{"compound": "Cu4Ca2SiGeS8", "space_group": "Amm2", "method": "DFT-r2SCAN", "density ρ [g/cm³]": 3.604, "mean nearest-neighbour distance [Å]": 2.275, "lattice constant a [Å]": 8.282, "cell parameter along the b axis [Å]": 8.435, "lattice parameter c [Å]": 9.121, "average Ca-site bond length (4 nearest neighbors) [Å]": 2.760}
{"compound": "Ir8Cu", "space_group": "#139", "method": "DFT-r2SCAN", "density ρ [g/cm³]": 21.07, "mean nearest-neighbour distance [Å]": 2.675, "lattice constant a [Å]": 8.116, "lattice parameter c [Å]": 3.832, "average Ir-site bond length (12 nearest neighbors) [Å]": 2.705}
{"compound": "Na2BaPb2Te4", "space_group": "#12", "method": "DFT-PBEsol", "density ρ [g/cm³]": 5.759, "mean nearest-neighbour distance [Å]": 3.081, "lattice constant a [Å]": 18.57, "cell parameter along the b axis [Å]": 4.530, "lattice parameter c [Å]": 8.353, "∠(a, c) of the conventional cell [°]": 114.6}
{"compound": "Pb4MgSe3Te2", "space_group": "#166", "method": "DFT-HSE06", "density ρ [g/cm³]": 7.563, "mean nearest-neighbour distance [Å]": 3.050, "lattice constant a [Å]": 4.356, "lattice parameter c [Å]": 53.93, "average Mg-site bond length (6 nearest neighbors) [Å]": 2.880}
{"compound": "SnTiH6", "space_group": "#225", "method": "DFT-r2SCAN", "density ρ [g/cm³]": 2.753, "mean nearest-neighbour distance [Å]": 1.842, "lattice constant a [Å]": 7.468, "average H-site bond length (first coordination sphere) [Å]": 1.834}
{"compound": "manganese distannide", "space_group": "#123", "method": "DFT-PBEsol", "remark": "not the ground state", "density ρ [g/cm³]": 7.500, "mean nearest-neighbour distance [Å]": 2.764, "lattice constant a [Å]": 4.636, "lattice parameter c [Å]": 3.012, "average Sn-site bond length (10 nearest neighbors) [Å]": 3.019}
{"compound": "B2AsBi", "space_group": "R3m", "method": "DFT-r2SCAN", "density ρ [g/cm³]": 7.423, "mean nearest-neighbour distance [Å]": 2.158, "lattice constant a [Å]": 3.639, "lattice parameter c [Å]": 35.75, "average Bi-site bond length (4 nearest neighbors) [Å]": 2.302}
{"compound": "CaSnS2", "space_group": "#166", "method": "DFT-r2SCAN", "density ρ [g/cm³]": 3.807, "mean nearest-neighbour distance [Å]": 2.878}
{"compound": "AuSbO2", "space_group": "#12", "method": "DFT-PBEsol", "density ρ [g/cm³]": 8.640, "mean nearest-neighbour distance [Å]": 2.026, "lattice constant a [Å]": 11.99, "cell parameter along the b axis [Å]": 3.337, "lattice parameter c [Å]": 6.803, "∠(a, c) of the conventional cell [°]": 97.78}
{"compound": "HfZrO4", "space_group": "Cmmm", "method": "DFT-r2SCAN", "density ρ [g/cm³]": 7.307, "mean nearest-neighbour distance [Å]": 2.085, "lattice constant a [Å]": 6.842, "cell parameter along the b axis [Å]": 6.858, "lattice parameter c [Å]": 3.233, "min. NN distance for Zr [Å]": 2.102}
{"compound": "ScBi3Sb2Se9", "space_group": "#156", "method": "HSE06+D3", "density ρ [g/cm³]": 6.502, "mean nearest-neighbour distance [Å]": 2.813, "lattice constant a [Å]": 4.043, "lattice parameter c [Å]": 29.34, "average Se-site bond length (first coordination sphere) [Å]": 2.890}
{"compound": "Sr2STe", "space_group": "P4/nmm", "method": "DFT-r2SCAN", "density ρ [g/cm³]": 3.776, "mean nearest-neighbour distance [Å]": 2.942, "lattice constant a [Å]": 5.291, "lattice parameter c [Å]": 10.52, "average S-site bond length (5 nearest neighbors) [Å]": 2.836}
{"compound": "VRuCoAg", "space_group": "#47", "method": "DFT-r2SCAN", "remark": "doubtful", "density ρ [g/cm³]": 9.566, "mean nearest-neighbour distance [Å]": 2.620, "lattice constant a [Å]": 3.658, "cell parameter along the b axis [Å]": 3.752, "lattice parameter c [Å]": 4.032, "average Ag-site bond length (12 nearest neighbors) [Å]": 2.699}
{"compound": "Tl2GeBr3Cl2I", "space_group": "#8", "method": "DFT-PBEsol", "density ρ [g/cm³]": 5.764, "mean nearest-neighbour distance [Å]": 2.638, "lattice constant a [Å]": 9.783, "cell parameter along the b axis [Å]": 10.68, "lattice parameter c [Å]": 7.009, "∠(a, c) of the conventional cell [°]": 133.7}
{"compound": "double perovskite barium magnesium tungstate", "experiment": "a = 8.134 Å (295 K, X-ray diffraction)", "method": "DFT-r2SCAN", "density ρ [g/cm³]": 7.196, "mean nearest-neighbour distance [Å]": 2.142, "lattice constant a [Å]": 8.114, "average Ba-site bond length (8 nearest neighbors) [Å]": 2.870}
{"compound": "CaPdCuGa2", "space_group": "#119", "system": "at 2.5 GPa", "method": "DFT-r2SCAN", "density ρ [g/cm³]": 6.488, "mean nearest-neighbour distance [Å]": 2.613}
{"compound": "Ti4Te3SeH4I4", "space_group": "#160", "method": "r²SCAN+rVV10", "density ρ [g/cm³]": 5.938, "mean nearest-neighbour distance [Å]": 2.424, "lattice constant a [Å]": 7.164, "lattice parameter c [Å]": 21.99, "average Ti-site bond length (3 nearest neighbors) [Å]": 2.069}
{"compound": "Pb2GeZnTe4", "space_group": "Cmmm", "method": "DFT-r2SCAN", "density ρ [g/cm³]": 7.147, "mean nearest-neighbour distance [Å]": 2.959, "lattice constant a [Å]": 8.960, "cell parameter along the b axis [Å]": 12.33, "lattice parameter c [Å]": 4.470, "average Zn-site bond length (6 nearest neighbors) [Å]": 3.093}
{"compound": "TiSnTaS6", "space_group": "#156", "method": "r²SCAN+D3(BJ)", "density ρ [g/cm³]": 4.864, "mean nearest-neighbour distance [Å]": 2.481, "lattice constant a [Å]": 3.481, "lattice parameter c [Å]": 17.56, "average S-site bond length (3 nearest neighbors) [Å]": 2.482}
{"compound": "YInSTe", "space_group": "#166", "method": "r²SCAN+rVV10", "density ρ [g/cm³]": 5.130, "mean nearest-neighbour distance [Å]": 2.914, "lattice constant a [Å]": 4.431, "lattice parameter c [Å]": 41.50, "average In-site bond length (4 nearest neighbors) [Å]": 3.246}
{"compound": "Fe5B2Ga", "space_group": "#140", "method": "DFT-PBEsol", "density ρ [g/cm³]": 7.748, "mean nearest-neighbour distance [Å]": 2.114, "lattice constant a [Å]": 5.538, "lattice parameter c [Å]": 10.36, "average Ga-site bond length (10 nearest neighbors) [Å]": 2.442}
{"compound": "FeCo4Pt6Cu", "space_group": "Pmm2", "method": "DFT-PBEsol", "density ρ [g/cm³]": 16.12, "mean nearest-neighbour distance [Å]": 2.617, "lattice constant a [Å]": 2.676, "cell parameter along the b axis [Å]": 5.364, "lattice parameter c [Å]": 10.95, "average Cu-site bond length (12 nearest neighbors) [Å]": 2.657}
{"compound": "IrCu5Al", "space_group": "#160", "method": "DFT-r2SCAN", "density ρ [g/cm³]": 10.21, "mean nearest-neighbour distance [Å]": 2.546, "lattice constant a [Å]": 2.643, "lattice parameter c [Å]": 43.34, "average Ir-site bond length (12 nearest neighbors) [Å]": 2.643}
{"compound": "ZrRh6Ga", "space_group": "#123", "method": "DFT-r2SCAN", "density ρ [g/cm³]": 11.10, "mean nearest-neighbour distance [Å]": 2.693, "lattice constant a [Å]": 5.496, "lattice parameter c [Å]": 3.854, "average Zr-site bond length (12 nearest neighbors) [Å]": 2.771}